DFT results

[HSE06] ZnCuPt2(100) surface (I4/mmm), d_slab = 5.9 Å (remark: doubtful: it includes the strain energy of another functional's geometry): E_surf = 1.80 J/m^2
[r²SCAN] In3Ga3P4Sb2 (Cm): enthalpy of formation = -0.30 eV per atom
[PBEsol] AgY4SeS2 (P2/m), bromine substituting for sulfur (Br_S) (site 2 of 2), 1 of 8 replaced: density of states N(E) averaged over approximately EF ± 0.4 eV = 0.540 states/eV per atom
[HSE06] ZnCsBr3(001) surface (C2/m), d_slab = 11.6 Å: average nearest-neighbor distance ⟨dNN⟩ = 2.661 Å, separation of the film's two opposite outermost atomic planes = 8.777 Å, shortest interatomic distance = 2.362 Å
[rev-vdW-DF2] SiGeS2Se2 (P2_1) (remark: doubtful): hole effective mass (harmonic mean over directions) = 1.600 m0
[HSE06] GaCo2Y2(100) surface (Cmmm), d_slab = 7.4 Å: theoretical band gap = 0.00 eV
[HSE06] MnTl2Cl2Br4 (I4/mmm), neutral bromine-site vacancy (V_Br), supercell of 36 atoms (remark: doubtful): theoretical largest gap near EF = 0.982 eV
[r²SCAN] V4MoRh5 (P4/mmm), Ti substituting for V (site 1 of 2), 12.5% Ti: density of states N(E) averaged over approximately EF ± 0.4 eV = 1.001 states/eV per atom
[HSE06] famatinite-type In0.25Ga0.75N: theoretical lowest direct band-gap energy E_dir = 2.169 eV [experimental value: In0.25Ga0.75N (alloy, wurtzite, P63mc): band gap 2.71 eV (film, spectroscopic ellipsometry)]
[PBEsol] Cd3S2Te(010) surface (Imm2), d_slab = 12.8 Å: ionisation energy = 5.29 eV
[HSE12s+SOC] MoCaBa2O6 (C2/m): theoretical band gap = 3.74 eV
[PBEsol] AgK2Fr3SbP (R3m) (remark: doubtful): hole effective mass (harmonic mean over directions) = 1.016 m0
[BLYP] CoPtAl2 (P4/mmm) (remark: doubtful: the cell and its end members may not have kept one structure): ΔH_mix relative to CoAl (Pm-3m) and PtAl (Pm-3m) = 23.04 meV/atom
[r²SCAN] Pt6VTa (P4/mmm): a-axis length = 3.949 Å, cell parameter along the c axis = 7.865 Å
[PBEsol] LaOH (F-43m), (110) surface, 7.9 Å film: ionisation energy = 4.33 eV
[PET-MAD-S 1.6 (machine-learned potential)] HfV3Al2C2 (P3m1), Mo substituting for V (site 3 of 3), 1 in 12: substitution energy = 0.66 eV